* Nb2TiSnS8 (space group P-1), -1.5% uniaxial strain along [001]: rVV10 average DOS within approximately ±0.4 eV of the Fermi level 0.434 states/eV per atom, elastic strain energy 1.727 meV/atom, σ (uniaxial, tension positive) -1.690 GPa
* monoclinic AuSbS2 (space group Pm): BEEF-vdW electron band mass 0.38 mₑ
* orthorhombic ordered W0.5Mo0.5C (space group Amm2): MS-PBEl average DOS within approximately ±0.2 eV of the Fermi level 0.180 states/eV per atom
* NiAs-type TiSe (space group P63/mmc), -1% biaxial strain in the (11-20) plane: DFT (PBEsol) average DOS within approximately ±0.2 eV of the Fermi level 0.566 states/eV per atom, Fermi-surface average of vF 2.484 10⁵ m/s, elastic strain energy 2.401 meV/atom, average in-plane stress (σxx + σyy)/2 (tensile > 0) -2.393 GPa
* tetragonal La3Ge (space group I4/mmm), at the lattice parameters of La3Sn: BEEF-vdW calculated E_gap 0.00 eV
* Y2SSe2 (space group Immm), -3% biaxial strain in the (100) plane: r2SCAN meta-GGA longest Y–neighbour distance in the first coordination sphere 2.842 Å, strain perpendicular to the (100) plane 1.175 %
* monoclinic AlGa3Sb3As (space group Pm): MACE-MPA-0 (machine-learned potential) formation enthalpy -0.20 eV atom⁻¹
* tetragonal AlInLi2Se4 (space group I-4): r2SCAN+D3(BJ) direction-averaged hole mass mh (harmonic mean) 0.667 mₑ
* Cd2Si (space group Fm-3m): vdW-DF2 (remark: without LO-TO splitting) ω_max(Γ) 102 1/cm
* PtAuIn (space group Imma): HSE06 hybrid DFT formation enthalpy -0.41 eV atom⁻¹
* orthorhombic Al4As3Bi (space group Amm2): PET-OMAD-S (machine-learned potential) formation enthalpy -0.25 eV atom⁻¹
* hexagonal dicobalt silicide (Co2Si) (space group P-62m): AM05 formation enthalpy -0.43 eV atom⁻¹ [experiment: Co2Si (Pnma): formation enthalpy -27.6 kcal/mol (298 K, listed as formation energy)]
* tetragonal Sc2Sr3O7 (space group I4/mmm): HSE06 hybrid DFT formation enthalpy -2.72 eV atom⁻¹
* TiCu2Al (space group Fm-3m), -0.8% biaxial strain in the (001) plane: DFT-LDA (remark: without LO-TO splitting) ω_max(Γ) 304 1/cm
* Zr8Fe3Ni (space group P422): EAM (force field) (remark: doubtful: it relaxed to a cell whose proportions differ from the given one's by over 8%) bulk modulus 127 GPa
* tetragonal Mo2PbCaO8 (space group I-4): DFT-LDA formation enthalpy -2.46 eV atom⁻¹
* tetragonal Al4Ir6VTa (space group I4/mmm): r2SCAN+D3(BJ)-ATM V/N 13.8 Å3/atom
* cubic NbK2SbO6 (space group Fm-3m), at the lattice parameters of K2NbBiO6: DSH calculated min. direct gap 4.001 eV
* triclinic InLi2RbBr5Cl (space group P1), 1 GPa: DFT (PBEsol) V/N 29.2 Å3/atom
* tetragonal In3AlZn2Y6 (space group I4mm): DFT (PBEsol) average DOS within approximately ±0.4 eV of the Fermi level 0.608 states/eV per atom, G_Hill 37.03 GPa, Young's modulus E in the Hill approximation 93.82 GPa, frequency of the highest optical mode at Γ in the computed cell 231.7 1/cm, ΔH_mix relative to Y3ZnAl2 (P4/mmm) and Y3ZnIn2 (P4/mmm) 5.403 meV/atom, νH 0.267
* C2MgN2S2 (space group P21/c): PBEsol+D3(BJ)+U electron band mass 1.20 mₑ
* SrAgP (space group P63/mmc): HSE06 hybrid DFT V/N 23.4 Å3/atom [experiment: volume 23.09 Å³/atom (diffraction)]
* rhombohedral Al3PtLu2 (space group R-3m): MS2 formation enthalpy -0.80 eV atom⁻¹
* HfPdSi (space group P-62m): r2SCAN meta-GGA bulk modulus 180 GPa